Task: estimate the PBE result for N substituting for O (next to 4 Mg and 2 Zn) in Mg3ZnO4 (Pm-3m) (6.25% N).
Answer: a-axis length 4.275 Å, doped-site bond distance d_avg, averaged over the 6 nearest neighbours 2.110 Å and volume change per atom 0.156 %

Q: What does PBEsol give for the SrSnP(1 0 0) surface (P4/nmm, No. 129) (thickness t = 10.8 Å)?
A: The calculated VBM–CBM gap is 0.00 eV.
In experiments on bulk SrSnP (P4/nmm), the band gap is 0 eV (a metal, no gap).

Task: estimate the PBE result for CsCl-type LiAg (Pm-3m).
Answer: a-axis length 3.174 Å, calculated density 5.962 g/cm3, average distance from each atom to its closest neighbor 2.749 Å and shortest interatomic distance 2.749 Å
In experiments on LiAg (Pm-3m), a = 3.174 Å (cubic) and the density is 5.99 g/cm³ (CsCl type).

Q: What does PBE give for the ordered Hf0.6Ti0.4N(1 0 0) surface (C2/m, No. 12) (thickness t = 9.1 Å)?
A: The E_surf is 2.44 J m-2.

Q: What does PBEsol give for Th2Al (I4/mcm, No. 140)?
A: The C33 is 85.01 GPa, the C44 is 42.27 GPa, the ν (Hill average) is 0.325, the longitudinal wave speed c_L in a polycrystal is 3.327 km s⁻¹, the polycrystalline transverse sound velocity is 1.696 km s⁻¹ and the Debye temperature from elastic wave velocities is 188.4 K.

Q: What does PBE+D3(BJ) give for neutral Se_As (3-fold site) in arsenic(III) selenide (As2Se3) (C2/m, No. 12) (30-atom simulation cell)?
A: The average outward movement of the atoms coordinating the defect site is 0.170 Å and the largest displacement magnitude among host-lattice atoms is 0.264 Å.

Task: estimate the SevenNet-l3i5 (machine-learned potential) result for neutral V_Ge (next to 1 Ge and 3 Si) in Ge2Si (P3m1, No. 156) (24-atom simulation cell, Ge-rich chemical potentials).
Answer: E_f 1.68 eV

Task: estimate the r2SCAN result for the PdSn(1 0 0) surface (Pnma, No. 62) (thickness t = 12.3 Å).
Answer: workfunction 4.45 eV

Task: estimate the r2SCAN+D3(BJ) result for neutral O_i in moncheite (platinum ditelluride) (27-atom simulation cell).
Answer: largest displacement magnitude among host-lattice atoms 0.319 Å

Task: estimate the PET-MAD-S 1.6 (machine-learned potential) result for MoSiC2 (P63mc).
Answer: G_Hill 100.9 GPa, polycrystalline Young's modulus (Hill) 261.6 GPa, C11 366.1 GPa, C12 133.6 GPa, C13 122.5 GPa and C33 434.6 GPa

Task: estimate the PBE result for the monoclinic zirconium oxide(0 0 1) surface (thickness t = 10.4 Å).
Answer: ionisation energy 7.01 eV

Task: estimate the r2SCAN result for W9Ge6Si10Sb2 (C2/m, No. 12) (dopants far apart).
Answer: average DOS within approximately ±0.4 eV of the Fermi level 0.209 states/eV per atom and pair association energy (negative favors association) -0.122 eV

Task: estimate the rev-vdW-DF2 result for a nanosheet of 1T-hafnium diselenide (2-layer-thick film).
Answer: electron effective mass 0.31 m_e

Q: What does PBEsol give for ordered Sb2S1.5Te1.5 (C2/m, No. 12)?
A: The cell volume per atom is 27.8 Å³ per atom.

Q: What does RPBE+D3 give for a (100)-cut slab of gallia (Ga2O3) (approx. thickness 12 Å, Al instead of the outermost Ga)?
A: The calculated VBM–CBM gap is 2.45 eV.

Task: estimate the r2SCAN+D3(BJ) result for a sheet of AlSe (C2/m) (2 layers).
Answer: average distance from each atom to its closest neighbor 2.448 Å, distance between the outermost atomic planes 8.837 Å and mean interlayer spacing ⟨d⟩ 5.667 Å

Q: What does TPSS give for neutral V_Ta in B-tantalum(V) oxide (28-atom simulation cell)?
A: The net spin magnetic moment per cell is 1 Bohr magnetons and the highest spin moment of any atom is 0.351 Bohr magnetons.

Task: estimate the MACE-MPA-0 (machine-learned potential) result for HfMoCN (P3m1, No. 156).
Answer: C44 45.14 GPa, ν (Hill average) 0.337, longitudinal wave speed c_L in a polycrystal 5.917 km s⁻¹, polycrystalline transverse sound velocity 2.933 km s⁻¹ and Debye temperature from elastic wave velocities 436.2 K

Task: estimate the PBE result for the L10 NiPt(1 1 0) surface (thickness t = 9.6 Å).
Answer: average DOS within approximately ±0.2 eV of the Fermi level 1.592 states/eV per atom, near-E_F spin polarization -55.62 % and highest spin moment of any atom 0.824 Bohr magnetons

Task: estimate the Tersoff (force field) result for the (1 0 0) face of silicon carbide (SiC) (Pmma, No. 51) (thickness t = 4.5 Å).
Answer: E_surf 1.62 J m-2
Measurements on SiC (hexagonal, P63mc) find a mean surface energy of 3 J/m².

Q: What does PBE give for N_O (site 2 of 3) in thortveitite-type cadmium pyroarsenate (1/21 substitution)?
A: The calculated maximum gap around the Fermi energy is 0.864 eV and the calculated electronic gap between occupied and empty levels is 0.465 eV.

Q: What does PBE give for a nanosheet of MoCrO5S (Pm, No. 6) (2-layer-thick film) (remark: doubtful)?
A: The ionisation energy is 7.93 eV.

Q: What does PBEsol give for Cu_Sn in Sn3PbSe4 (Pm-3m, No. 221) (1/12 substitution) (remark: doubtful)?
A: The substitution energy is 1.47 eV.

Q: What does PW91 give for Mg (Im-3m)?
A: The average DOS within approximately ±0.4 eV of the Fermi level is 0.452 states/eV per atom.

Task: estimate the LDA result for the (001) surface of rock-salt SnTe (Fm-3m) (9.4 Å film).
Answer: calculated smallest direct gap 0.230 eV
As measured, bulk SnTe (Fm-3m) has a band gap of 0.2 eV.

Task: estimate the PBE+D3(BJ) result for a nanosheet of PbZnSe2 (R3m, No. 160) (1 monolayer).
Answer: calculated VBM–CBM gap 1.40 eV

Q: What does PBE give for the (110) surface of InN (F-43m) (8.9 Å film)?
A: The calculated smallest direct gap is 0.482 eV.
Experiment gives bulk InN (zincblende, F-43m) a band gap of 0.61 eV (direct).

Task: estimate the LDA result for a sheet of WMoSe3Te (remark: doubtful).
Answer: ionisation energy 5.41 eV

Q: What does vdW-DF-cx give for W_V in VFeBi (F-43m, No. 216) (1/8 substitution) (remark: doubtful: the moment doesn't fit the electron count, so bands are partly filled on this k-mesh)?
A: The net spin magnetic moment per cell is 0.778 Bohr magnetons and the highest spin moment of any atom is 0.226 Bohr magnetons.

Task: estimate the SCAN result for neutral V_Mo (next to 6 Se) in ordered MoS0.5Se1.5 (P3m1, No. 156) (biaxially strained by -1% in the (0001) plane, cell of 24 atoms).
Answer: calculated electronic gap between occupied and empty levels 0.000 eV

Task: estimate the PBE result for N substituting for O (3-fold site) in Na2CrO4 (Cmcm) (12.5% N).
Answer: net spin magnetic moment per cell 1 Bohr magnetons and highest spin moment of any atom 0.446 Bohr magnetons

Task: estimate the SevenNet-l3i5 (machine-learned potential) result for the (001) surface of baddeleyite-type NbNO (P21/c) (10.2 Å film).
Answer: E_surf 1.24 J m-2